Simulation summary

With r2SCAN, we obtain for SnGa4S7 (tin gallium sulfide) (space group Pc, monoclinic) an E_form of -0.78 eV atom⁻¹.
With PBEsol, we obtain for Ru4Mo3 (space group I4/mmm) a mean atomic volume of 14.5 Å³/atom.
Calculations on PtNi7 intermetallic (space group P-6m2, hexagonal) (+1.5% axial strain in the [11-20] direction) with MEAM (force field) yield an energy relative to the unstrained structure of 1.548 meV per atom and an axial stress under uniaxial loading (tensile positive) of 2.731 GPa.
Calculations on NbMoCo6 intermetallic (space group P4/mmm, tetragonal) with PBEsol (remark: without LO-TO splitting) yield a top zone-centre optical mode of 251 cm-1.
Calculations on cubic zinc monosulfide with LAK (remark: doubtful: it includes the strain energy of another functional's geometry) yield an E_form of -1.12 eV atom⁻¹. Measurements on it find a formation enthalpy of -206 kJ/mol (sphalerite, 298 K).
Calculations on chalcopyrite cadmium germanium diarsenide with vdW-DF-C09 yield a mean atomic volume of 25.7 Å³/atom.
With PBEsol, we obtain for YInN2 (yttrium indium nitride) (space group C2/m, monoclinic) a m_h* (harmonic average over directions) of 0.616 m₀.
With r2SCAN, we obtain for Fe2Se3O12 (space group P21/c, monoclinic) (remark: not the ground state) an a-axis length of 8.579 Å, a length of lattice vector b of 8.933 Å, a unit-cell parameter c of 14.61 Å, a calculated density of 3.900 g/cm³, an average distance from each atom to its closest neighbor of 1.679 Å and a β (conventional cell) of 124.7 degrees. Experiment gives Fe2Se3O12 (P21/c) a = 8.53, b = 8.888 Å (single crystal, single-crystal X-ray diffraction, on the paper's own axes).
With r2SCAN-L, we obtain for MgIrNiGa intermetallic (space group F-43m, cubic) an E_form of -0.42 eV atom⁻¹.
With r2SCAN, we obtain for V3Mn3Ge2 (vanadium manganese germanide) (space group Pmm2, orthorhombic) an E_form of -0.14 eV atom⁻¹.
Calculations on LaMnAl6 intermetallic (space group P4/mmm, tetragonal) (antiferromagnetic order between adjacent (100) planes) with r2SCAN+rVV10 (remark: doubtful: it includes the strain energy of another functional's geometry) yield an energy relative to the FM-initialized state of 94.61 meV per Mn atom.
Calculations on Mo2W2PdPt7 intermetallic (space group Pmm2, orthorhombic) (biaxially strained by +1.5% in the (001) plane) with r2SCAN yield a first-shell Pt bond distance (max.) of 2.843 Å and an out-of-plane strain ε_⊥ for the (001) orientation of -0.974 %.
With SevenNet-l3i5 (machine-learned potential), we obtain for IrNi4 intermetallic (space group I4/mmm, tetragonal) a bulk elastic modulus of 214 GPa.
Calculations on BeSe2 (beryllium selenide) (space group C2/m, monoclinic) (under an applied pressure of 2 GPa) with GFN1-xTB (tight binding) (remark: doubtful) yield a mean atomic volume of 17.7 Å³/atom.
Calculations on TiWIrCu (space group Pm) with PBEsol yield a mean atomic volume of 14.3 Å³/atom.
With SevenNet-0 (machine-learned potential), we obtain for Ga4Al2PSb5 (space group P3m1, trigonal) a bulk elastic modulus of 47 GPa.
Calculations on MnPtFe6 intermetallic (space group P-6m2, hexagonal) with PBEsol (remark: doubtful; without LO-TO splitting) yield a top zone-centre optical mode of 314 cm-1.
With HSE06, we obtain for Ni5Cu7 intermetallic (space group Cmmm, orthorhombic) a net magnetization of 0.25 μB/atom.
Calculations on C12H8AgN5O3 (space group C2, monoclinic) (under an applied pressure of 3 GPa) with rVV10 yield a mean atomic volume of 9.5 Å³/atom. Experiment gives C12H8AgN5O3 (C2) at ambient pressure a volume of 11.46 Å³/atom (293 K, diffraction).
With HSE06, we obtain for CdZnGeSe4 (space group I-4, tetragonal) (biaxially strained by -4.5% in the (001) plane) a computed E_g of 1.80 eV.
Calculations on HfSn4Se10 (space group P-3m1) (-0.5% biaxial strain in the (0001) plane) with HSE06@PBE yield a computed E_g of 1.18 eV.
With LDA, we obtain for NiCu6 (space group Fmmm) a N(E) within ~0.2 eV of E_F of 0.423 states/eV per atom.
Calculations on Ti2Al2C3 (titanium aluminum carbide) (space group C2/m, monoclinic) with r2SCAN yield a N(E) within ~0.2 eV of E_F of 0.343 states/eV per atom.
With PBEsol, we obtain for C15 TaV2 an E_form of -0.11 eV atom⁻¹.